DFT results

r2SCAN meta-GGA gives Mn3Cu3BAs2 [P-62m] a maximum local magnetic moment of 3.68 μB, a saturation magnetization of 0.00 T, an absolute spin polarisation at the Fermi level of 0.0 % and an E(lowest non-FM order) − E(FM) of -110.3 meV per magnetic atom.

r2SCAN meta-GGA predicts that CrNiRh [Amm2] has a maximum local magnetic moment of 2.68 μB, a saturation magnetization of 0.00 T, an absolute spin polarisation at the Fermi level of 0.0 % and an E(lowest non-FM order) − E(FM) of -116 meV per magnetic atom.

r2SCAN+rVV10 predicts that MnRh2TeSe3 [Imm2] has a maximum local magnetic moment of 4.14 μB, a saturation magnetization of 0.00 T and an E(lowest non-FM order) − E(FM) of -87 meV per magnetic atom.

r2SCAN meta-GGA gives RbNi2O4 [P21/m] a maximum local magnetic moment of 0.81 μB, a saturation magnetization of 0.13 T and an E(lowest non-FM order) − E(FM) of 0.0 meV per magnetic atom.

HSE06 hybrid DFT gives Ca₂CuO₂Cl₂ [I4/mmm] a maximum local magnetic moment of 0.67 μB and a saturation magnetization of 0.00 T. Experiment gives it an ordered moment of 0.25 μB (for Cu, neutron diffraction).

DFT (PBE) gives Fe6Ni2N [I4/mmm] a maximum local magnetic moment of 2.29 μB, a saturation magnetization of 1.81 T, an absolute spin polarisation at the Fermi level of 52 % and an E(lowest non-FM order) − E(FM) of 51 meV per magnetic atom.

r2SCAN+U predicts that NaMn₂O₄ [Pmmn] has a maximum local magnetic moment of 3.31 μB, a saturation magnetization of 0.00 T and an E(lowest non-FM order) − E(FM) of -18 meV per magnetic atom.

r2SCAN+U predicts that NiCrVO₇ [P1] (remark: the magnetic order is undecided) has a maximum local magnetic moment of 1.04 μB, a saturation magnetization of 0.09 T and an E(lowest non-FM order) − E(FM) of -1 meV per magnetic atom.

r2SCAN+U gives Li₅Fe₃Ga₂O₁₀ [Pm] a maximum local magnetic moment of 3.73 μB, a saturation magnetization of 0.00 T and an E(lowest non-FM order) − E(FM) of -219 meV per magnetic atom.

r2SCAN+rVV10 gives Ca₂ZnMn₃N₄ [P3m1] a maximum local magnetic moment of 3.65 μB, a saturation magnetization of 0.00 T, an absolute spin polarisation at the Fermi level of 17 % and an E(lowest non-FM order) − E(FM) of -519.3 meV per magnetic atom.

r2SCAN+U gives CuCoMnF6 [P21] a maximum local magnetic moment of 4.16 μB, a saturation magnetization of 0.77 T and an E(lowest non-FM order) − E(FM) of -48 meV per magnetic atom.

r2SCAN meta-GGA predicts that CoZrF₇ [Cmcm] has a maximum local magnetic moment of 2.96 μB, a saturation magnetization of 0.00 T and an E(lowest non-FM order) − E(FM) of -3 meV per magnetic atom.

r2SCAN meta-GGA gives VCr₄GaSi₂ [I4/mcm] a maximum local magnetic moment of 2.64 μB, a saturation magnetization of 0.00 T, an absolute spin polarisation at the Fermi level of 0.0 % and an E(lowest non-FM order) − E(FM) of -206 meV per magnetic atom.

DFT (PBE) predicts that Cu₂CoGeS₄ [I4̄2m] has a maximum local magnetic moment of 1.94 μB, a saturation magnetization of 0.00 T and an E(lowest non-FM order) − E(FM) of -62 meV per magnetic atom.

DFT (PBE) gives CsNbI₃ [P6₃/mmc] a maximum local magnetic moment of 1.39 μB and a saturation magnetization of 0.11 T.

r2SCAN+rVV10 predicts that Cs₂Mn₄SnAs₂ [I4/mmm] has a maximum local magnetic moment of 4.10 μB, a saturation magnetization of 0.00 T and an E(lowest non-FM order) − E(FM) of -262 meV per magnetic atom.

r2SCAN+rVV10 gives Rb2Mn3SnAs4 [C222] (remark: the magnetic order is undecided) a maximum local magnetic moment of 4.10 μB, a saturation magnetization of 0.23 T and an E(lowest non-FM order) − E(FM) of -323 meV per magnetic atom.

r2SCAN meta-GGA predicts that Cu(OH)F [Pc] has a maximum local magnetic moment of 0.68 μB, a saturation magnetization of 0.00 T and an E(lowest non-FM order) − E(FM) of -31 meV per magnetic atom.

PBE+U predicts that Co₃OF₅ [P1] has a maximum local magnetic moment of 2.73 μB, a saturation magnetization of 0.44 T and an E(lowest non-FM order) − E(FM) of -31 meV per magnetic atom.

r2SCAN meta-GGA gives NaCrTiO₄ [P2/m] a maximum local magnetic moment of 2.38 μB, a saturation magnetization of 0.00 T and an E(lowest non-FM order) − E(FM) of -11.5 meV per magnetic atom.

r2SCAN+U+rVV10 gives Tl₄Fe₃Cl₁₂ [I4/m] a maximum local magnetic moment of 3.96 μB, a saturation magnetization of 0.00 T and an E(lowest non-FM order) − E(FM) of -141.2 meV per magnetic atom.

r2SCAN+rVV10 predicts that NaBiMn2O6 [R3] has a maximum local magnetic moment of 2.44 μB, a saturation magnetization of 0.00 T and an E(lowest non-FM order) − E(FM) of -35 meV per magnetic atom.

r2SCAN meta-GGA gives V₅Ge₃ [I4/mcm] a maximum local magnetic moment of 1.05 μB, a saturation magnetization of 0.00 T, an absolute spin polarisation at the Fermi level of 0.0 % and an E(lowest non-FM order) − E(FM) of -20 meV per magnetic atom.

r2SCAN+U+rVV10 gives V₂BrCl₇ [Pm] (remark: the magnetic order is undecided) a maximum local magnetic moment of 1.08 μB, a saturation magnetization of 0.10 T and an E(lowest non-FM order) − E(FM) of 0.0 meV per magnetic atom.

r2SCAN meta-GGA gives CeAgAl₃ [I4mm] (remark: the magnetic order is undecided) a maximum local magnetic moment of 0.97 μB, a saturation magnetization of 0.00 T, an absolute spin polarisation at the Fermi level of 0.0 % and an E(lowest non-FM order) − E(FM) of -1 meV per magnetic atom.

DFT (PBE) gives Co₃Cr₅O₁₂ [R3] a maximum local magnetic moment of 2.27 μB.

DFT (PBE) gives Mg₂Co₃Si [R3̄m] a maximum local magnetic moment of 0.98 μB, a saturation magnetization of 0.40 T, an absolute spin polarisation at the Fermi level of 63 % and an E(lowest non-FM order) − E(FM) of 4 meV per magnetic atom.

r2SCAN+U predicts that MnF4 [I41md] has a maximum local magnetic moment of 2.38 μB, a saturation magnetization of 0.61 T and an E(lowest non-FM order) − E(FM) of 1 meV per magnetic atom.

r2SCAN meta-GGA predicts that SrCu₃O₄ [P4/mmm] has a maximum local magnetic moment of 0.63 μB, a saturation magnetization of 0.00 T, an absolute spin polarisation at the Fermi level of 0.0 % and an E(lowest non-FM order) − E(FM) of -41 meV per magnetic atom.

r2SCAN+U predicts that PbLa₂MnO₆ [R3] has a maximum local magnetic moment of 4.11 μB, a saturation magnetization of 0.00 T and an E(lowest non-FM order) − E(FM) of -35 meV per magnetic atom.

r2SCAN meta-GGA predicts that LaCo5H4 [Cmmm] has a maximum local magnetic moment of 2.03 μB, a saturation magnetization of 0.93 T, an absolute spin polarisation at the Fermi level of 41 % and an E(lowest non-FM order) − E(FM) of 87 meV per magnetic atom.

r2SCAN meta-GGA predicts that Co2FeSi [Fm-3m] has a maximum local magnetic moment of 3.10 μB, a saturation magnetization of 1.59 T and an absolute spin polarisation at the Fermi level of 70 %. Measurements on it find an ordered moment of 2.6 μB (L2_1 full Heusler, for Fe, 300 K, XMCD at L2) and a saturation magnetisation of 1.546 T (bulk).